DFT results

With r2SCAN meta-GGA, we obtain for V4Os3Si in #229 a theoretical band gap of 0.00 eV.

Calculations on Rb2LiGaBr6 in #225 with HSE06 hybrid DFT yield a theoretical band gap of 2.42 eV.

With r2SCAN meta-GGA, we obtain for ScPtSn in #190 a theoretical band gap of 0.00 eV.

Calculations on CuSiB6 in #64 with HSEsol yield a theoretical band gap of 1.56 eV.

Calculations on Li4SiO4 in P-421c with HSE06 hybrid DFT yield a theoretical band gap of 7.12 eV.

Calculations on LiRuF6 in R-3 with HSE06 hybrid DFT yield a theoretical band gap of 3.63 eV.

Calculations on LiNbSe2 in #157 with HSE06 hybrid DFT yield a theoretical band gap of 1.23 eV.

With r2SCAN meta-GGA, we obtain for HfMn6Ir6 in #65 a theoretical band gap of 0.00 eV.

With HSE06 hybrid DFT, we obtain for Pa2O4S in #166 a theoretical band gap of 2.37 eV.

Calculations on LiBaInSb2 in #119 with HSEsol yield a theoretical band gap of 0.35 eV.

With GGA-PBE, we obtain for SiB13N in #160 a theoretical band gap of 2.34 eV.

Calculations on HfZrI6 in P31m with HSE06 hybrid DFT yield a theoretical band gap of 0.67 eV.

Calculations on LiSbO3 in #52 with HSE06 hybrid DFT yield a theoretical band gap of 4.38 eV.

Calculations on Na4SI2 in #139 with HSEsol yield a theoretical band gap of 3.75 eV.

Calculations on CsIn2SbO6 in #12 with HSE06 hybrid DFT yield a theoretical band gap of 4.01 eV.

With HSE06 hybrid DFT, we obtain for beta-LaS2 a theoretical band gap of 1.30 eV.

With HSE06 hybrid DFT, we obtain for Ba2MgF6 in #139 a theoretical band gap of 9.08 eV.

With r2SCAN meta-GGA, we obtain for Ag2F in I4/mmm a theoretical band gap of 0.00 eV. In the lab, Ag2F (hexagonal, P-3m1) shows a band gap of 0 eV (a metal, no gap).

Calculations on CdI2-type MnI2 with HSE06+D3 yield a theoretical band gap of 3.61 eV. In the lab, MnI2 (P-3m1) shows a band gap of 4.4 eV (film, 1 layer, scanning tunnelling microscopy and spectroscopy).

With HSE06 hybrid DFT, we obtain for LaPO4 in Cmcm a theoretical band gap of 7.55 eV. Measurements on LaPO4 (P21/c) find a band gap of 8.7 eV.

With HSE06 hybrid DFT, we obtain for Ni3O4 in #65 a theoretical band gap of 2.30 eV.

Calculations on CsFeSbI7 in #160 with GGA-PBE yield a theoretical band gap of 0.91 eV.

Calculations on Li2Ni3CuGe2 in #160 with r2SCAN meta-GGA yield a theoretical band gap of 0.00 eV.

Calculations on NaLaTe2 in #166 with HSE06 hybrid DFT yield a theoretical band gap of 2.08 eV.